When $\mathrm{Vac_{Cs}}^{0}$ in Cs$_2$ClBr (space group P4/mmm, no. 123) (32-atom cell) is calculated with GGA-PBEsol (remark: doubtful: the moment doesn't fit the electron count, so bands are partly filled on this k-mesh), the total spin moment m$_s$ of the cell is 0.719 μB and the maximum local spin moment is 0.051 μB.
When Sn$_3$GeHf$_2$N$_8$ (space group Pm, no. 6) is calculated with GGA-PBEsol (remark: doubtful), the hole effective mass m$_h$* harmonically averaged over directions is 1.379 m_e.
When $\mathrm{Vac_{Si}}^{0}$ in Ge$_4$Si (space group C2/m, no. 12) (30-atom cell, Si-rich) is calculated with PET-MAD-S 1.6+D3(BJ) (machine-learned potential), the energy of formation is 2.52 eV.
We ran GGA-PBEsol on $\mathrm{Au_{Sn}}^{0}$ in AuSn (space group Cmcm, no. 63) (under -1.5% of biaxial strain in the (11-20) plane, 32-atom cell) and found that its average outward displacement of the defect's nearest neighbors is -0.016 angstrom and its maximum host-atom displacement is 0.042 angstrom.
When Mg$_2$ZnCuO$_4$ (space group Pm, no. 6) is calculated with GGA-PBEsol, the net magnetic moment μ is 0.12 μB/atom.
We ran rigid-ion Morse (force field) on SnSiO$_4$ (space group P2$_1$/c, no. 14) and found that its V/N is 10.1 Å^3/atom.
We ran GGA-PBEsol on Ga substituting for As in Ni2Zn2SbAs (space group P4mm) (1 in 4) and found that its lattice parameter a is 3.550 angstrom, its length of lattice vector c is 6.920 angstrom, its mean dopant-site bond length (CN = 5) is 2.658 angstrom and its per-atom volume change ΔV/V$_0$ is -0.368 %.
In experiments on bulk MgGeO3 (Pbca), the optical gap is 5.68 eV (polycrystal, 295 K, diffuse reflectance). When a (001)-oriented surface of clinoenstatite-type MgGeO$_3$ (10.3 Å film) is calculated with HSEsol, the calculated band gap is 3.75 eV.